First-principles data

| formula | symmetry | case | experimental value | method | result |
|---|---|---|---|---|---|
| Zr4Pb4C5Ge3 | P3m1, #156 | - | - | LDA | DOS near E_F (about ±0.4 eV) 0.459 states/eV per atom |
| W2SSe3 | P-6m2, #187 | - | - | PBE+D3(BJ) | formation energy from the elements -0.66 eV per atom |
| Ru3Ag | Cmmm, #65 | - | - | PBEsol | formation energy from the elements 0.53 eV per atom |
| ScB7N8 | Amm2 | - | - | rev-vdW-DF2 | mean atomic volume 9.1 Å^3/atom |
| niobium(V) bromide | I4/m, #87 | - | - | optB88-vdW | computed lowest direct bandgap 1.139 eV |
| CaZnGeSb2 | P-6m2, #187 | - | - | PBEsol | DOS near E_F (about ±0.2 eV) 0.338 states/eV per atom |
| MgZn2O3 | Cm, #8 | - | MgZn2O3 (alloy, P63mc): band gap = 3.99 eV (film, optical transmission) | PBEsol | computed lowest direct bandgap 1.318 eV |
| TaReS4 | P-6m2, #187 | - | - | LDA | DOS near E_F (about ±0.2 eV) 0.733 states/eV per atom; largest on-site spin moment 0.000 μ_B |
| GaAl3P2As2 | Pm | - | - | HSE06 | computed band gap 2.16 eV |
| Zr4Mo5Mn3 | P63/mmc, #194 | - | - | PBE | magnetization M 0.00 μB/atom |
| trititanium pentaoxide | C2/m, #12 | (100) biaxial strain, ε = +0.5% | - | r2SCAN | distance from oxygen to the furthest atom in its first coordination sphere 2.174 Å; lattice strain Δd/d_0 of the (100) planes -0.540 % |
| rutile ferrous fluoride | P42/mnm, #136 | (001) biaxial strain, ε = -1% | - | MACE-MPA-0 (machine-learned potential) | strain-induced change in total energy 0.896 meV atom⁻¹; average in-plane stress (σ_xx + σ_yy)/2 (tensile > 0) -1.117 GPa |